Computed values

- BF2 in P21/c: r2SCAN+D3(BJ) (remark: without LO-TO splitting) highest Γ-point phonon frequency 1413 cm^-1
- tetragonal Mg<sub>2</sub>Pt<sub>5</sub>Cu in I4/mmm, no. 139: PBEsol (remark: without LO-TO splitting) highest Γ-point phonon frequency 308 cm^-1
- monoclinic Ba<sub>2</sub>Lu<sub>2</sub>Ag<sub>2</sub>SeS<sub>5</sub> in Cm, no. 8: PBEsol (remark: without LO-TO splitting) highest Γ-point phonon frequency 280 cm^-1
- tetragonal YZn<sub>2</sub>Ge in P4/mmm, no. 123, +1.6% biaxial strain in the (001) plane: r²SCAN (remark: without LO-TO splitting) highest Γ-point phonon frequency 209 cm^-1
- orthorhombic MgZnSeTe in I2<sub>1</sub>2<sub>1</sub>2<sub>1</sub>, no. 24, at 8 GPa: r²SCAN (remark: without LO-TO splitting) highest Γ-point phonon frequency 336 cm^-1
- double perovskite strontium aluminum niobate, +4.5% uniaxial strain along [111]: PBEsol (remark: without LO-TO splitting) highest Γ-point phonon frequency 809 cm^-1
- cubic RuRhCdSn in F-43m, no. 216, on the lattice of RuRhZnSn: SOGGA11 (remark: without LO-TO splitting) highest Γ-point phonon frequency 214 cm^-1
- Ti2SiGe in P2/m: HSE06 (remark: without LO-TO splitting) highest Γ-point phonon frequency 355 cm^-1
- rhombohedral cesium hexafluoroaurate(V) (CsAuF<sub>6</sub>) in R-3m, no. 166, -0.5% biaxial strain in the (0001) plane: PET-MAD-S 1.6 (machine-learned potential) (remark: without LO-TO splitting) highest Γ-point phonon frequency 616 cm^-1 [measured: unstrained CsAuF6 (R-3): highest zone-centre phonon 640 cm⁻¹ (powder, infrared absorption)]
- cubic Ir<sub>3</sub>In in Pm-3m, no. 221: optB86b-vdW (remark: without LO-TO splitting) highest Γ-point phonon frequency 201 cm^-1
- tetragonal NbMoRh<sub>2</sub>Al<sub>4</sub> in P-4m2, no. 115: PBEsol (remark: without LO-TO splitting) highest Γ-point phonon frequency 393 cm^-1
- rhombohedral potassium azide (KN<sub>3</sub>) in R-3m, no. 166: PBEsol (remark: without LO-TO splitting) highest Γ-point phonon frequency 2133 cm^-1 [measured: KN3 (I4/mcm): highest zone-centre phonon 2002 cm⁻¹ (infrared)]